First-principles data

[DFT-PBEsol] BPS4 (I-4) (remark: without LO-TO splitting): highest-frequency Γ mode without LO–TO splitting = 673 cm⁻¹
[DFT (LDA)] B1 ZnO, at 12 GPa (remark: without LO-TO splitting): highest-frequency Γ mode without LO–TO splitting = 303 cm⁻¹ [experiment: ZnO (P63mc) at ambient pressure: highest zone-centre phonon 551.7 cm⁻¹ (single crystal, 10 K, inelastic neutron scattering)]
[PET-OMAD-S (machine-learned potential)] PtCu2 (Immm) (remark: without LO-TO splitting): highest-frequency Γ mode without LO–TO splitting = 213 cm⁻¹
[DFT-PBEsol] MgAl2O4 spinel (Fd-3m), -3% biaxial strain in the (001) plane (remark: without LO-TO splitting): highest-frequency Γ mode without LO–TO splitting = 768 cm⁻¹ [experiment: unstrained MgAl2O4 (cubic spinel, Fd-3m): highest zone-centre phonon 782 cm⁻¹ (single crystal, Raman spectroscopy)]
[DFT-PBEsol] hcp Cd (P6_3/mmc) (remark: without LO-TO splitting): highest-frequency Γ mode without LO–TO splitting = 104 cm⁻¹
[DFT-PBEsol] fluorite-type HgF2 (remark: without LO-TO splitting): highest-frequency Γ mode without LO–TO splitting = 241 cm⁻¹
[DFT-PBEsol] CdInAlO4 (R3m) (remark: without LO-TO splitting): highest-frequency Γ mode without LO–TO splitting = 672 cm⁻¹
[DFT-PBEsol] rock-salt LaP (Fm-3m), at 6 GPa (remark: without LO-TO splitting): highest-frequency Γ mode without LO–TO splitting = 197 cm⁻¹
[DFT-PBEsol] NbMo3 (Cmmm) (remark: without LO-TO splitting): highest-frequency Γ mode without LO–TO splitting = 262 cm⁻¹
[PET-OMAD-S (machine-learned potential)] InGaSb2N4 (I-4) (remark: without LO-TO splitting): highest-frequency Γ mode without LO–TO splitting = 536 cm⁻¹
[DFT-PBEsol] HfPtSi (Pnma) (remark: without LO-TO splitting): highest-frequency Γ mode without LO–TO splitting = 400 cm⁻¹
[DFT-r2SCAN] HfZrN2 (P-6m2) (remark: without LO-TO splitting): highest-frequency Γ mode without LO–TO splitting = 636 cm⁻¹
[DFT-PBEsol] ceria (CeO2) (Fm-3m), +1.5% biaxial strain in the (001) plane (remark: without LO-TO splitting): highest-frequency Γ mode without LO–TO splitting = 444 cm⁻¹ [experiment: unstrained CeO2 (fluorite, Fm-3m): highest zone-centre phonon 465 cm⁻¹]
[DFT-PBEsol] Al3PSb2 (P3m1) (remark: without LO-TO splitting): highest-frequency Γ mode without LO–TO splitting = 413 cm⁻¹
[PET-OMat-S+D3(BJ) (machine-learned potential)] Na2HgI4 (P-42m) (remark: doubtful: it relaxed to a cell whose proportions differ from the given one's by over 8%; without LO-TO splitting): highest-frequency Γ mode without LO–TO splitting = 174 cm⁻¹
[DFT-PBEsol] rock-salt NaCl (Fm-3m) (remark: without LO-TO splitting): highest-frequency Γ mode without LO–TO splitting = 167 cm⁻¹ [experiment: NaCl (Fm-3m): highest zone-centre phonon 164 cm⁻¹ (film, far-infrared transmission)]
[PET-OMAD-S (machine-learned potential)] NbWMo2 (Cmmm) (remark: without LO-TO splitting): highest-frequency Γ mode without LO–TO splitting = 241 cm⁻¹
[DFT-PBEsol] AuPd2In (P-3m1) (remark: without LO-TO splitting): highest-frequency Γ mode without LO–TO splitting = 220 cm⁻¹
[DFT-PBEsol] Mo2IrCu (P4mm) (remark: without LO-TO splitting): highest-frequency Γ mode without LO–TO splitting = 217 cm⁻¹
[DFT-r2SCAN] AlB2-type NbB2 (P6/mmm), -2% uniaxial strain along [11-20] (remark: without LO-TO splitting): highest-frequency Γ mode without LO–TO splitting = 847 cm⁻¹
[PET-OMAD-S (machine-learned potential)] ZrHg3 (Pm-3m) (remark: without LO-TO splitting): highest-frequency Γ mode without LO–TO splitting = 140 cm⁻¹
[PET-OMAD-S (machine-learned potential)] CdIn2 (Fm-3m) (remark: without LO-TO splitting): highest-frequency Γ mode without LO–TO splitting = 114 cm⁻¹
[GFN1-xTB (tight binding)] wurtzite AgI, at 4 GPa (remark: without LO-TO splitting): highest-frequency Γ mode without LO–TO splitting = 170 cm⁻¹ [experiment: AgI (P63mc): highest zone-centre phonon 112 cm⁻¹ (nanostructure, Raman scattering)]
[DFT-r2SCAN] HfNbGe2 (P4/mmm) (remark: without LO-TO splitting): highest-frequency Γ mode without LO–TO splitting = 251 cm⁻¹
[PET-OMat-S (machine-learned potential)] gray tin (Sn), -2% uniaxial strain along [111] (remark: without LO-TO splitting): highest-frequency Γ mode without LO–TO splitting = 182 cm⁻¹ [experiment: Sn (diamond cubic (alpha-Sn), Fd-3m): highest zone-centre phonon 198 cm⁻¹ (film, 300 K, Raman spectroscopy)]
[PET-OMat-S (machine-learned potential)] B2 MgLa (Pm-3m), +2% uniaxial strain along [001] (remark: without LO-TO splitting): highest-frequency Γ mode without LO–TO splitting = 192 cm⁻¹
[DFT-PBEsol] L12 Pt3Ag (Pm-3m) (remark: without LO-TO splitting): highest-frequency Γ mode without LO–TO splitting = 205 cm⁻¹
[DFT-PBE] rock-salt RbF (remark: without LO-TO splitting): highest-frequency Γ mode without LO–TO splitting = 134 cm⁻¹ [experiment: highest zone-centre phonon 156 cm⁻¹ (far-infrared reflection)]
[DFT-PBEsol] CdHgSe2 (R3m) (remark: without LO-TO splitting): highest-frequency Γ mode without LO–TO splitting = 181 cm⁻¹
[DFT-PBEsol] wurtzite ZnTe (P6_3mc), +2.4% uniaxial strain along [0001] (remark: without LO-TO splitting): highest-frequency Γ mode without LO–TO splitting = 182 cm⁻¹ [experiment: unstrained ZnTe (zinc blende, F-43m): highest zone-centre phonon 177 cm⁻¹ (single crystal, 300 K, off-resonance Raman)]
[DFT-r2SCAN] HfZr3Al2C2 (P3m1) (remark: without LO-TO splitting): highest-frequency Γ mode without LO–TO splitting = 577 cm⁻¹
[PET-OMAD-S (machine-learned potential)] hcp Ru, at 3 GPa (remark: without LO-TO splitting): highest-frequency Γ mode without LO–TO splitting = 261 cm⁻¹